DFT-PBEsol predicts that cubic GePb [F-43m] (+0.8% uniaxial strain along [111]) has a density of electronic states g(E) within roughly 0.2 eV on either side of the Fermi level of 0.164 states/eV per atom, an average Fermi velocity of 8.171 10⁵ m/s, an E_strain of 0.412 meV per atom and a uniaxial stress (tension positive) of 0.585 GPa.
rigid-ion Morse (force field) gives monoclinic MgO7Zn6 [C2/m] (+1.2% uniaxial strain along [010]) an E_strain of 1.135 meV per atom and a uniaxial stress (tension positive) of 3.303 GPa.
HSE06@PBE predicts that cubic cesium lead iodide has a computed bandgap of 1.72 eV.
DFT-PBE predicts that an atomically thin sheet of SeTeZr (remark: doubtful) has a work function Φ of 4.93 eV.
DFT-PBE gives cubic titanium dioxide (TiO2) [Fd-3m] (+1.2% biaxial strain in the (001) plane) an effective mass of electrons of 0.94 m_e. In the lab, unstrained TiO2 (anatase, I41/amd) shows an electron mass of 1 m_e (smallest effective mass, slightly oxygen-deficient).
PET-OMAD-S (machine-learned potential) gives AlC2Ta3 MAX phase (-2.25% biaxial strain in the (0001) plane) an E_strain of 16.45 meV per atom and an avg. in-plane stress (+ = tension) of -9.654 GPa.
MS2 gives trigonal Ge2Pb3Si [P3m1] (remark: doubtful: it includes the strain energy of another functional's geometry) a heat of formation of 0.39 eV/atom.
DFT-PBE predicts that orthorhombic Hf2Si8TiW [C222] (+3.38% shear strain between [001] and [100]) has a density of electronic states g(E) within roughly 0.4 eV on either side of the Fermi level of 0.306 states/eV per atom, an E_strain of 5.914 meV per atom and a shear stress τ of 3.769 GPa.
GFN1-xTB (tight binding) predicts that trigonal ordered Ga0.5Al0.5P [P3m1] has a K0 of 68 GPa.
DFT-PBEsol gives tetragonal InLiN4Ta2 [I-4m2] a volumetric mass density of 10.62 g/cm^3, an average nearest-neighbor distance of 2.176 Å, an a-axis length of 4.351 Å, a lattice constant c of 8.914 Å and an avg. NN distance at the In site (6 neighbors) of 2.207 Å.
DFT-PBEsol predicts that monoclinic ordered Hf0.5Zr0.5O2 [Pc] (-0.5% biaxial strain in the (001) plane) has a longest O–neighbour distance in the first coordination sphere of 2.245 Å and a strain perpendicular to the (001) plane of 0.332 %.
PW91 predicts that cubic ordered Ca0.5Sr0.5SnO3 [Fm-3m] has a modulus of rigidity (Hill average) of 87.37 GPa, a Hill Young's modulus EH of 219.5 GPa, a C11 of 292.2 GPa, a C12 of 78.96 GPa and a C44 of 76.46 GPa.
TPSS predicts that HfSnSSe3 [P3m1] (+2% biaxial strain in the (0001) plane, other dimensions held) has an effective mass of electrons of 0.43 m_e.
PET-OMAD-S (machine-learned potential) gives orthorhombic Al4TaTi [Amm2] (-2% biaxial strain in the (010) plane) an E_strain of 8.634 meV per atom and an avg. in-plane stress (+ = tension) of -4.229 GPa.
DFT-PBE predicts that orthorhombic N3Sc2Y [Immm] has a modulus of rigidity (Hill average) of 136.1 GPa, a Hill Young's modulus EH of 326.4 GPa, a Voigt-Reuss-Hill Poisson ratio ν_VRH of 0.199, a longitudinal wave velocity of the polycrystalline aggregate of 8.655 km s⁻¹, a transverse elastic wave velocity in the polycrystal of 5.303 km s⁻¹ and an elastic Debye temperature θD of 748.4 K.
PBE+D4 predicts that an atomically thin sheet of GaLiSSe (remark: doubtful: the cell's symmetry or starting geometry may have kept it from a lower structure) has a work function Φ of 6.63 eV.
DFT-PBE gives Sb [P63/mmc] a density of electronic states g(E) within roughly 0.2 eV on either side of the Fermi level of 0.693 states/eV per atom, an average Fermi velocity of 10.73 10⁵ m/s and a total energy with respect to the Pm-3m structure of 219.2 meV per atom.
PET-OMAD-S (machine-learned potential) predicts that hexagonal BInSi [P63/mmc] has a modulus of rigidity (Hill average) of 17.24 GPa, a Hill Young's modulus EH of 47.78 GPa, a C11 of 194.2 GPa, a C12 of 112.0 GPa, a C13 of 20.26 GPa and a C33 of 67.25 GPa.
PBE+U gives Ba4Cr6WO16 [Fmm2] a largest atomic spin magnetic moment of 2.850 μ_B.
DFT (LDA) predicts that GaBP2 [P3m1] has a C33 of 325.3 GPa and a C44 of 69.90 GPa.
revPBE predicts that thortveitite-type indium germanate (at 12 GPa) has an effective mass of electrons of 0.24 m_e.
vdW-DF-cx predicts that In3AlP4 [Cm] (-1.6% uniaxial strain along [001]) has an E_strain of 1.768 meV per atom and a uniaxial stress (tension positive) of -1.422 GPa.
PET-OMat-S (machine-learned potential) gives cubic zinc indium sulfide (ZnIn2S4) [Fd-3m] (on the lattice of NiIn2S4) a modulus of rigidity (Hill average) of 30.42 GPa, a Hill Young's modulus EH of 81.52 GPa, a C11 of 108.0 GPa, a C12 of 73.17 GPa, a C44 of 44.24 GPa and a Voigt-Reuss-Hill Poisson ratio ν_VRH of 0.340.
MACE-MPA-0 (machine-learned potential) gives tetragonal ordered Cs0.5Li0.5Au [P4/mmm] (at 2 GPa) a volume per atom of 24.2 Å³ per atom.
vdW-DF-cx predicts that B2 MnZn has a largest atomic spin magnetic moment of 3.304 μ_B. As measured, Mn0.50Zn0.50 (alloy, β1, CsCl type, Pm-3m) has an ordered moment of 3.4 μB (for Mn, canted, total Mn moment, neutron diffraction).
MEAM (force field) gives B2 MnNi (at 10 GPa) a volume per atom of 11.0 Å³ per atom. Experiment gives MnNi (P4/mmm) at ambient pressure a volume of 11.89 Å³/atom (diffraction).
MACE-MPA-0 (machine-learned potential) predicts that tetragonal Cs2GaI6Li [P4/mmm] has a lowest ω_opt(Γ) (< 0 if imaginary) of -95.65 cm^-1.
DFT-PBE predicts that rhombohedral In2N5Sc2Y [R-3m] (+1% biaxial strain in the (11-20) plane) has a directionally averaged hole effective mass (harmonic mean) of 0.431 m_e.
WC+SOC gives cadmium telluride (CdTe) (-1.5% biaxial strain in the (001) plane) a computed bandgap of 0.23 eV. Experimentally, unstrained CdTe (F-43m) has a band gap of 1.47 eV (direct).
MACE-MPA-0 (machine-learned potential) predicts that rhombohedral B2Ba2HgO6 [R-3m] (at 5 GPa) has a volume per atom of 13.9 Å³ per atom.
DFT-PBEsol predicts that Cr3B4 [Immm] (+1.5% biaxial strain in the (100) plane) has an a-axis length of 2.858 Å, a unit-cell parameter b of 2.967 Å, a lattice constant c of 13.13 Å, a volumetric mass density of 5.941 g/cm^3, an average nearest-neighbor distance of 1.931 Å and a minimum first-shell distance around B of 1.743 Å. In experiments on Cr3B4 (Immm), a = 2.952, b = 2.986, c = 13.02 Å (diffraction, on the paper's own axes). In experiments on unstrained Cr3B4 (orthorhombic, D7b type, Immm), the density is 5.8 g/cm³ (calculated from lattice constants).
DFT-PBE gives hexagonal Bi2CuNi3 [P-6m2] a heat of formation of 0.29 eV/atom.